monoclinic Ge$_{2}$PdNiSi$_{4}$ (Pm) was studied in GGA-PBE, where its average distance from the Ge site to its 10 nearest neighbors equals 2.995 Å. orthorhombic titanium molybdenum tantalum oxide (TiMo$_{2}$TaO$_{8}$) (Pmm2) was studied in r²SCAN+rVV10, where its cell volume per atom equals 11.5 Å^3/atom. BaMnO3 (P63mc) (-0.75% biaxial strain in the (0001) plane) was studied in MACE-MPA-0 (machine-learned potential), where its elastic strain energy equals 0.980 meV atom⁻¹ and its mean in-plane normal stress in the tension-positive convention equals -1.462 GPa. Within GGA-PBEsol, trigonal Co-Ag-Ni compound CoAgNi (P3m1) (-1.5% uniaxial strain along [0001]) (remark: doubtful) is found to have a near-Fermi-level density of states (DOS, window half-width ≈ 0.4 eV) of 1.082 states/eV per atom, a largest on-site spin moment of 1.813 Bohr magnetons, an elastic strain energy of 2.317 meV atom⁻¹ and a uniaxial stress (+ tensile, − compressive) of -3.678 GPa. Within non-SCC DFTB (tight binding), rutile-type SiO$_{2}$ (-1.5% uniaxial strain along [100]) is found to have a cell volume per atom of 7.4 Å^3/atom. As measured, unstrained SiO2 (P42/mnm) has a volume of 7.79 Å³/atom (diffraction). monoclinic Ga$_{4}$Al$_{2}$N$_{3}$P$_{3}$ (Cm) was studied in r²SCAN, where its calculated smallest direct gap equals 0.318 eV. Within Tersoff (force field), cubic GeSi$_{7}$ (P$\bar{4}$3m) (-1.2% biaxial strain in the (001) plane) is found to have an elastic strain energy of 2.634 meV atom⁻¹ and a mean in-plane normal stress in the tension-positive convention of -1.744 GPa. AlTaO4 (I-4m2) was studied in GW (G0W0 from PBEsol), where its calculated band gap equals 4.12 eV. In3Ga2AlSb6 (P3m1) (P3m1 order with 25% unlike pairs) was studied in GGA-PBE (remark: doubtful: it includes the strain energy of another functional's geometry), where its enthalpy of formation equals -0.12 eV atom⁻¹. Within GGA-PBEsol, tetragonal calcium lead zirconium oxide (CaPb$_{2}$Zr$_{3}$O$_{9}$) (P4mm) (-1.5% biaxial strain in the (001) plane) is found to have a calculated smallest direct gap of 3.227 eV. antifluorite Mg2Ge (Fm-3m) was studied in HSE, where its calculated smallest direct gap equals 1.741 eV. In experiments on it, the smallest direct gap is 1.64 eV (antifluorite, E0 transition at k = 0, tentative assignment, electroreflectance). FeB4 (Pnnm) (at 5 GPa) was studied in RPBE, where its cell volume per atom equals 7.1 Å^3/atom. As measured, FeB4 (Pnnm) at ambient pressure has a volume of 7.28 Å³/atom (diffraction).